Computed values

When CoNiIn₂ (P4/mmm, #123) is calculated with RPBE, the density of states within about 0.2 eV of the Fermi level is 0.507 states/eV per atom, the mean Fermi velocity is 5.184 10⁵ m/s, the spin polarisation near the Fermi level is -5.71 % and the largest spin moment on one atom is 0.853 μB.
We ran PBE on Li2PbGeSe4 (I-4) and found that its calculated band gap is 0.71 eV.
We ran PBE on Ga₂AlN₂As (P3m1, #156) (+3.6% uniaxial strain along [11-20]) and found that its volume is 15.1 Å³/atom.
We ran PBEsol on Fe3Ni2 (C2/m) (-2.4% biaxial strain in the (100) plane) and found that its lattice constant a is 11.73 Å, its lattice constant b is 3.878 Å, its lattice constant c is 2.365 Å, its density is 8.829 g/cm³, its mean distance to the nearest neighbour is 2.365 Å and its shortest distance from Ni to its first shell of neighbours is 2.365 Å.
When BPO4 (I222) (-1.5% uniaxial strain along [100]) is calculated with PBE+D3(BJ) (remark: doubtful), the hole mass (harmonic mean over directions) is 3.382 m_e.
When TiPtSiGe (Pmc2₁, #26) (+1.5% biaxial strain in the (001) plane) is calculated with PBEsol (remark: doubtful: it relaxed to a cell whose proportions differ from the given one's by over 8%), the density of states within about 0.2 eV of the Fermi level is 0.657 states/eV per atom, the energy relative to the unstrained cell is 3.775 meV/atom and the mean in-plane stress, positive in tension is 2.411 GPa.
When Ca₂Mn₂O₅ (Pbam, #55) is calculated with r2SCAN (remark: not the ground state), the density is 4.320 g/cm³, the mean distance to the nearest neighbour is 2.003 Å, the lattice constant a is 5.413 Å, the lattice constant b is 10.14 Å, the lattice constant c is 3.780 Å and the mean distance from the Mn site to its 5 nearest neighbours is 1.928 Å.
When Fe₃CoNi₈ (P2/m, #10) is calculated with PBE (remark: without LO-TO splitting), the top optical phonon is 275 cm-1.
When rutile tantalum dioxide (P4₂/mnm, #136) is calculated with r2SCAN (remark: doubtful: it includes the strain energy of another functional's geometry), the energy of formation is -2.83 eV/atom.
We ran LDA on HfNi₁₂Ga₃ (P4/mmm, #123) (-1% biaxial strain in the (001) plane) and found that its volume is 10.9 Å³/atom.
When GaB₄N₅ (R3m, #160) (-1% biaxial strain in the (10-10) plane) is calculated with PET-OMat-S (machine-learned potential), the energy relative to the unstrained cell is 3.310 meV/atom and the mean in-plane stress, positive in tension is -7.829 GPa.
We ran PBE on Mg₆ZnO₇ (R3̄m, #166) and found that its lattice constant a is 3.014 Å, its lattice constant c is 51.63 Å, its density is 3.965 g/cm³, its mean distance to the nearest neighbour is 2.125 Å, its shortest distance from Mg to its first shell of neighbours is 2.111 Å and its longest distance from Mg to its first shell of neighbours is 2.129 Å.
When Al₄NP₂As (Amm2, #38) (at 8 GPa) is calculated with GFN1-xTB (tight binding), the volume is 17.5 Å³/atom.
When InAl3N4 (Pm) (+3% biaxial strain in the (001) plane) is calculated with PBE, the longest distance from Al to its first shell of neighbours is 2.002 Å and the strain normal to the (001) plane is -1.879 %.
When CoAgCu6 (P4/mmm) is calculated with PBE, the lattice constant a is 3.704 Å, the lattice constant c is 7.307 Å, the density is 9.076 g/cm³, the mean distance to the nearest neighbour is 2.549 Å, the shortest distance from Ag to its first shell of neighbours is 2.619 Å and the longest distance from Ag to its first shell of neighbours is 2.680 Å.
When Hf₅SiN₈ (I4̄, #82) (at 8 GPa) is calculated with PBE, the change in volume is -6.019 %.
We ran LDA+SOC on SiGe (P63/mmc) (at 2 GPa) and found that its calculated band gap is 0.00 eV. When Si0.5Ge0.5 (alloy, amorphous) is measured, the optical gap is 1.45 eV (film, hydrogenated a-Si,Ge:H, about 50 at.% Ge, glow discharge, Tauc plot).
We ran PBEsol+D3 on an atomically thin sheet of antimony trisulfide (+0.5% biaxial strain in its plane) (remark: without LO-TO splitting) and found that its top optical phonon is 292 cm-1.
We ran PBE on gallium niobate (Pmc2₁, #26) (+0.75% shear strain between [100] and [010]) (remark: doubtful) and found that its mean electron mass is 2.31 m_e.
We ran PBEsol on YSc (P6̄m2, #187) (-1.2% biaxial strain in the (0001) plane) and found that its lattice constant a is 3.405 Å, its lattice constant c is 5.364 Å, its density is 4.128 g/cm³, its mean distance to the nearest neighbour is 3.325 Å, its shortest distance from Y to its first shell of neighbours is 3.325 Å and its longest distance from Y to its first shell of neighbours is 3.405 Å.
When LiGaGe (P6₃mc, #186) is calculated with PBE+D3(BJ) (remark: doubtful), the density of states within about 0.2 eV of the Fermi level is 0.079 states/eV per atom.
When Ti₂Nb₄C₃ (P3̄m1, #164) is calculated with PW91 (remark: doubtful: it includes the strain energy of another functional's geometry), the energy of formation is -0.60 eV/atom.
We ran PET-OMAD-S (machine-learned potential) on a sheet of HfSeTe (+4.8% biaxial strain in its plane) and found that its energy relative to the unstrained cell is 33.19 meV/atom and its mean in-plane stress, positive in tension is 2.487 N/m.
We ran PET-OMAD-S (machine-learned potential) on fluorite-type platinum dialuminide (Fm3̄m, #225) (+1% biaxial strain in the (001) plane) and found that its volume is 17.2 Å³/atom. Measurements on unstrained PtAl2 (Fm-3m) find a volume of 17.20 Å³/atom (diffraction).
We ran PBE on NbMn2 (P63/mmc) and found that its density is 8.526 g/cm³, its mean distance to the nearest neighbour is 2.511 Å, its lattice constant a is 4.807 Å, its lattice constant c is 7.893 Å and its mean distance from the Mn site to its 6 nearest neighbours is 2.419 Å. Experimentally, it has a = 4.89, c = 8 Å (C14, powder, second phase present, XRD Rietveld).
When Sr₂CaOsO₆ (Fm3̄m, #225) is calculated with PBEsol, the volume is 13.8 Å³/atom.
When zinc silicon nitride (P3m1, #156) (-0.8% uniaxial strain along [1-100]) is calculated with PET-OMAD-S (machine-learned potential), the lowest optical phonon at the zone centre (negative if imaginary) is 160.1 cm⁻¹.
We ran LDA on CdI2-type hafnium disulfide and found that its calculated band gap is 0.70 eV. In the lab, HfS2 (P-3m1) shows a band gap of 2.02 eV (300 K, transmittance and thermoreflectance).
We ran r2SCAN on Mg₄OsN₄ (P4̄3m, #215) and found that its calculated band gap is 0.00 eV.
We ran PW91 on rock-salt scandium nitride and found that its volume is 11.5 Å³/atom. When it is measured, the volume is 10.94 Å³/atom (diffraction).
We ran PBEsol on thallium chloride (Cmcm, #63) and found that its calculated smallest direct gap is 2.143 eV. Experiment gives TlCl (Pm-3m) a smallest direct gap of 3.42 eV.
When MnVO₄ (Pmn2₁, #31) (+2.25% shear strain between [100] and [001]) is calculated with PET-OMat-S (machine-learned potential), the energy relative to the unstrained cell is 0.998 meV/atom and the shear stress is 1.310 GPa.